Simulation summary

crystal, space group, system, theory, remark, result, observed
NbSe5Ta, I4mm, -, RPBE, -, electronic DOS in a window of about ±0.2 eV centered on the Fermi energy 0.541 states/eV per atom, -
Mn2Sb2Sr, P-3m1, -, rev-vdW-DF2, not the ground state, electronic DOS in a window of about ±0.2 eV centered on the Fermi energy 1.144 states/eV per atom; electron spin polarization in an energy window around EF -43.62 %; maximum atom-resolved spin moment 2.980 μB, -
C3Nb2Ta, Immm, "+1.5% biaxial strain in the (001) plane, other dimensions held", DFT-PBEsol, -, electronic DOS in a window of about ±0.2 eV centered on the Fermi energy 0.344 states/eV per atom; strain energy 12.27 meV per atom; average in-plane stress (σxx + σyy)/2 (tensile > 0) 11.20 GPa, -
fcc Co, -, -, DFT-PBEsol, -, electronic DOS in a window of about ±0.2 eV centered on the Fermi energy 1.120 states/eV per atom; average electron speed at the Fermi level 3.857 10⁵ m/s; electron spin polarization in an energy window around EF -73.16 %; maximum atom-resolved spin moment 1.690 μB, "Co (cubic close-packed (fcc), nanocrystalline, Fm-3m): ordered moment 1.8 μB (film, 21.6 nm, for Co, 300 K, SQUID magnetometry)"
B2 AlRu, -, +2.4% biaxial strain in the (001) plane, DFT (LDA), -, electronic DOS in a window of about ±0.2 eV centered on the Fermi energy 0.762 states/eV per atom; average electron speed at the Fermi level 5.695 10⁵ m/s; strain energy 16.38 meV per atom; average in-plane stress (σxx + σyy)/2 (tensile > 0) 8.274 GPa, -
Ba4BiSb, I4mm, "-3% biaxial strain in the (001) plane, other dimensions held", DFT-r2SCAN, doubtful, electronic DOS in a window of about ±0.2 eV centered on the Fermi energy 0.468 states/eV per atom, -
AlBSb2, R3m, -0.5% biaxial strain in the (0001) plane, vdW-DF-C09, -, electronic DOS in a window of about ±0.2 eV centered on the Fermi energy 0.046 states/eV per atom; strain energy 0.544 meV per atom; average in-plane stress (σxx + σyy)/2 (tensile > 0) -0.710 GPa, -
TaNbC2, R-3m, +1.2% biaxial strain in the (0001) plane, DFT-PBEsol, -, electronic DOS in a window of about ±0.2 eV centered on the Fermi energy 0.338 states/eV per atom; average electron speed at the Fermi level 7.394 10⁵ m/s; strain energy 5.849 meV per atom; average in-plane stress (σxx + σyy)/2 (tensile > 0) 7.182 GPa, -